First-principles data

r2SCAN+D3(BJ) predicts that trigonal TaVCSe2 [P3m1, no. 156] (-0.75% equibiaxial strain in (11-20)) has a unit-cell edge length a of 3.208 Å, a c of 8.803 Å, a calculated density of 8.465 g cm⁻³, a mean nearest-neighbour distance of 2.300 Å, a distance from selenium to the closest atom in its first coordination shell of 2.493 Å and a maximum distance from Se to its first-shell neighbors of 2.593 Å.
r²SCAN gives orthorhombic Hf2ZrGa3Al6 intermetallic [Fmmm, no. 69] (+0.8% equibiaxial strain in (001)) a unit-cell edge length a of 5.548 Å, a cell parameter along the b axis of 9.124 Å, a c of 16.50 Å, a calculated density of 6.515 g cm⁻³, a mean nearest-neighbour distance of 2.746 Å and a distance from aluminum to the closest atom in its first coordination shell of 2.745 Å.
r²SCAN gives hexagonal Ti6SeO5 [P-62m, no. 189] (+1% equibiaxial strain in (10-10)) a unit-cell edge length a of 5.070 Å, a c of 5.895 Å, a calculated density of 5.601 g cm⁻³, a mean nearest-neighbour distance of 2.202 Å, a distance from oxygen to the closest atom in its first coordination shell of 2.161 Å and a maximum distance from O to its first-shell neighbors of 2.335 Å.
HSE06 gives monoclinic KRbSb2S4 [C2, no. 5] (-0.8% equibiaxial strain in (001)) a unit-cell edge length a of 8.907 Å, a cell parameter along the b axis of 9.667 Å, a c of 6.893 Å, a calculated density of 3.235 g cm⁻³, a mean nearest-neighbour distance of 2.646 Å and a distance from rubidium to the closest atom in its first coordination shell of 3.319 Å.
r2SCAN+D3(BJ) predicts that black P (under uniaxial strain of -2.25% in the [100] direction) has a unit-cell edge length a of 3.221 Å, a cell parameter along the b axis of 10.64 Å, a c of 4.508 Å, a calculated density of 2.663 g cm⁻³, a mean nearest-neighbour distance of 2.189 Å and a distance from phosphorus to the closest atom in its first coordination shell of 2.189 Å. In experiments on P (A17, Cmce), a = 3.31 Å (293 K, on the paper's own axes). In experiments on unstrained P (black, orthorhombic, Cmce), the density is 2.699 g/cm³.
r²SCAN predicts that trigonal tantalum niobium molybdenum phosphide Ta2NbMoP4 [P3m1, no. 156] has a unit-cell edge length a of 3.303 Å, a c of 13.11 Å, a calculated density of 9.043 g cm⁻³ and a mean nearest-neighbour distance of 2.507 Å.
r²SCAN gives tetragonal hafnium titanium phosphide HfTi3P2 [I4mm, no. 107] a unit-cell edge length a of 3.622 Å, a c of 14.07 Å, a calculated density of 6.907 g cm⁻³ and a mean nearest-neighbour distance of 2.597 Å.
r²SCAN gives cubic SrTiO3 [Pm-3m] a unit-cell edge length a of 3.907 Å, a calculated density of 5.109 g cm⁻³, a mean nearest-neighbour distance of 2.115 Å and an average nearest-neighbor distance around Sr (CN = 12) of 2.763 Å. Measurements on it find a = 3.9 Å (cubic perovskite, ceramic, 298 K, powder XRD) and a density of 5.13 g/cm³ (specific gravity).
HSE06 predicts that 2H delafossite AlCuO2 has a unit-cell edge length a of 2.855 Å, a c of 11.29 Å, a calculated density of 5.108 g cm⁻³, a mean nearest-neighbour distance of 1.873 Å, a distance from oxygen to the closest atom in its first coordination shell of 1.861 Å and a maximum distance from O to its first-shell neighbors of 1.908 Å. When it is measured, a = 2.863, c = 11.314 Å (delafossite, 2H). When AlCuO2 (rhombohedral, R-3m) is measured, the density is 5.104 g/cm³ (X-ray).
r²SCAN predicts that trigonal lanthanum aluminum silicide LaAlSi2 [P-3m1, no. 164] has a unit-cell edge length a of 4.171 Å, a c of 11.54 Å, a calculated density of 4.243 g cm⁻³ and a mean nearest-neighbour distance of 2.644 Å. As measured, LaAlSi2 (P-3m1) has a = 4.196, c = 11.437 Å (diffraction).
PBEsol predicts that monoclinic Sr2ZnAl3 intermetallic [Cm, no. 8] has a unit-cell edge length a of 10.99 Å, a cell parameter along the b axis of 4.683 Å, a c of 7.784 Å, a calculated density of 3.732 g cm⁻³, a mean nearest-neighbour distance of 2.882 Å and an angle between the a and c axes of the conventional cell of 134.4 deg.
r²SCAN predicts that In2Al3As3P2 [Imm2] (at 6 GPa) has a unit-cell edge length a of 3.981 Å, a cell parameter along the b axis of 3.981 Å, a c of 28.18 Å, a calculated density of 4.442 g cm⁻³, a mean nearest-neighbour distance of 2.413 Å and a distance from phosphorus to the closest atom in its first coordination shell of 2.359 Å.
r²SCAN predicts that rhombohedral Ga2NAs [R3m, no. 160] has a unit-cell edge length a of 3.591 Å, a c of 17.97 Å, a calculated density of 5.669 g cm⁻³, a mean nearest-neighbour distance of 2.091 Å, a distance from arsenic to the closest atom in its first coordination shell of 2.333 Å and a maximum distance from As to its first-shell neighbors of 2.442 Å.
PBEsol predicts that zinc-blende AlAs [F-43m] (at 1.5 GPa) has a unit-cell edge length a of 5.644 Å, a calculated density of 3.765 g cm⁻³, a mean nearest-neighbour distance of 2.444 Å, a distance from arsenic to the closest atom in its first coordination shell of 2.444 Å, a maximum distance from As to its first-shell neighbors of 2.444 Å and a volume change of -1.967 %. As measured, AlAs (F-43m) at ambient pressure has a = 5.662 Å. As measured, AlAs (cubic, F-43m) at ambient pressure has a density of 3.76 g/cm³ (300 K).
r²SCAN predicts that orthorhombic potassium thallium selenide KTlSe3 [Cmc2_1, no. 36] has a unit-cell edge length a of 7.614 Å, a cell parameter along the b axis of 10.49 Å, a c of 7.596 Å, a calculated density of 5.258 g cm⁻³, a mean nearest-neighbour distance of 2.743 Å and an average nearest-neighbor distance around Tl (CN = 2) of 3.231 Å.
r²SCAN gives rhombohedral palladium selenide Pd3Se2 [R32, no. 155] (under an applied pressure of 7.5 GPa) a unit-cell edge length a of 6.336 Å, a c of 7.645 Å, a calculated density of 8.943 g cm⁻³, a mean nearest-neighbour distance of 2.486 Å, a distance from palladium to the closest atom in its first coordination shell of 2.486 Å and a maximum distance from Pd to its first-shell neighbors of 2.731 Å.
r²SCAN gives monoclinic Y3LaSb2Se2 [Pm, no. 6] (-1.5% equibiaxial strain in (100)) a unit-cell edge length a of 7.507 Å, a cell parameter along the b axis of 4.245 Å, a c of 7.354 Å, a calculated density of 6.048 g cm⁻³, a mean nearest-neighbour distance of 2.973 Å and a distance from antimony to the closest atom in its first coordination shell of 3.017 Å.
r²SCAN predicts that rhombohedral Sc2Rh3In2 intermetallic [R-3m, no. 166] has a unit-cell edge length a of 4.513 Å, a c of 21.72 Å, a calculated density of 8.166 g cm⁻³ and a mean nearest-neighbour distance of 2.724 Å.
r²SCAN gives rhombohedral SnPbSSe [R3m, no. 160] (under an applied pressure of 0.5 GPa) a unit-cell edge length a of 4.225 Å, a calculated density of 6.772 g cm⁻³, a mean nearest-neighbour distance of 2.935 Å, a distance from lead to the closest atom in its first coordination shell of 2.922 Å, a maximum distance from Pb to its first-shell neighbors of 3.054 Å and a volume change of -1.273 %.
HSE06 predicts that tetragonal beryllium silver tin sulfide BeAg2SnS4 [I-42m, no. 121] has a unit-cell edge length a of 5.253 Å, a c of 12.31 Å, a calculated density of 4.612 g cm⁻³ and a mean nearest-neighbour distance of 2.278 Å.
HSE06 gives rhombohedral lithium lanthanum telluride LiLaTe2 [R-3m, no. 166] a unit-cell edge length a of 4.540 Å, a c of 21.18 Å, a calculated density of 5.285 g cm⁻³ and a mean nearest-neighbour distance of 3.134 Å.
HSE06 predicts that tetragonal silver copper indium telluride AgCuIn2Te4 [I-4, no. 82] (under an applied pressure of 1 GPa) has a unit-cell edge length a of 6.328 Å, a c of 12.64 Å, a calculated density of 5.979 g cm⁻³, a mean nearest-neighbour distance of 2.670 Å, a distance from tellurium to the closest atom in its first coordination shell of 2.598 Å and a maximum distance from Te to its first-shell neighbors of 2.804 Å.
r²SCAN gives tetragonal magnesium platinum phosphide MgPt5P [P4/mmm, no. 123] a unit-cell edge length a of 3.908 Å, a c of 6.963 Å, a calculated density of 16.09 g cm⁻³ and a mean nearest-neighbour distance of 2.527 Å.
r2SCAN+D3(BJ) gives rhombohedral Sb2Te3 [R-3m] a unit-cell edge length a of 4.280 Å, a c of 30.95 Å, a calculated density of 6.354 g cm⁻³, a mean nearest-neighbour distance of 3.030 Å, a distance from tellurium to the closest atom in its first coordination shell of 2.997 Å and a maximum distance from Te to its first-shell neighbors of 3.163 Å. In experiments on Sb2Te3 (R-3m), a = 4.25 Å and the density is 6.52 g/cm³.